LiBaAuSbAs (space group P4/nmm) was studied in r²SCAN, where its magnetic moment equals 0.00 μB per atom.
Within r²SCAN, Bi(NH$_{2}$)Se (space group Immm) is found to have a calculated Kane energy of the transition across the least direct gap of 8.06 eV and a calculated height of the onset of absorption above the band gap of 0.00 eV.
Within r²SCAN, K$_{2}$Te$_{3}$ (space group C2/c) is found to have a density of 4.00 g/cm³, an energy above competing phases of -30 meV/atom and a cohesive energy of 2.57 eV/atom.
In experiments on CuAlBr4 (P-42c), the optical gap is 4.39 eV (powder, diffuse reflectance onset). Within HSE, CuAlBr$_{4}$ (space group P$\bar{4}$2c) is found to have a calculated band gap of 3.95 eV.
ScTaS$_{2}$ (space group P$\bar{6}$m2) was studied in r²SCAN, where its magnetic moment equals 0.00 μB per atom.
trigonal Tl$_{2}$MoO$_{4}$ was studied in r²SCAN, where its hole mass in the heaviest direction equals 2.71 mₑ, its holes' distance to the next band at their edge equals 0.77 eV, its electrons' least distance to the next band, among the states near their edge equals 0.14 eV and its holes' least distance to the next band, among the states near their edge equals 0.44 eV.
Within isotropic Eliashberg theory in PBEsol, LiScIrAl (space group F-43m) is found to have a superconducting temperature by isotropic Eliashberg theory of 0.4 K.
SrGa2Sn2 (space group I4/mmm) was studied in r²SCAN, where its formation energy equals -0.34 eV per atom.
CsBaIF2 (space group I4mm) was studied in r²SCAN, where its volume equals 31.5 Å³ per atom.
ordered Ga$_{0.5}$Al$_{0.5}$IBr (space group Fmm2) was studied in r2SCAN+D4, where its density equals 3.76 g/cm³ and its energy above competing phases equals 27 meV/atom.
Within HSE, K$_{2}$LuScS$_{4}$ (space group R$\bar{3}$m) is found to have a calculated band gap of 3.02 eV.
KPd2O3 (space group R-3m) was studied in HSE, where its calculated least direct gap equals 2.11 eV.
SrS$_{3}$ (space group P$\bar{4}$2$_{1}$m) was studied in a calculation of effective masses (r2SCAN on HSE06+D3's structure, without spin-orbit coupling), where its mean hole mass in r2SCAN equals 2.17 mₑ, its density-of-states mass of the electrons equals 0.76 mₑ, its electron mass in the lightest direction equals 0.55 mₑ, its electron mass in the heaviest direction equals 1.91 mₑ, its electrons' distance to the next band at their edge equals 0.25 eV and its density-of-states mass of the holes equals 4.14 mₑ.
ScCuZn$_{2}$ (space group Fm$\bar{3}$m) was studied in a learned potential, harmonic, on a structure that the potential relaxed and DFT didn't, where its lowest optical phonon at Γ (negative if imaginary) by a learned potential equals 133 cm⁻¹, its highest phonon at Γ without the LO shift by a learned potential equals 277 cm⁻¹, its lowest phonon among the waves that double the cell (negative if imaginary) by a learned potential equals -21 cm⁻¹, its most imaginary phonon (negative, or 0 if there is none) by a learned potential equals -21 cm⁻¹ and its top of the phonon spectrum by a learned potential equals 282 cm⁻¹.
ordered RbGa$_{0.5}$Al$_{0.5}$F$_{3}$ (space group Fm$\bar{3}$m) was studied in r²SCAN, where its volume equals 16.1 Å³ per atom.
Within r2SCAN+rVV10, CsLi(N3)2 (space group Cmcm) is found to have a magnetic moment of 0.00 μB per atom.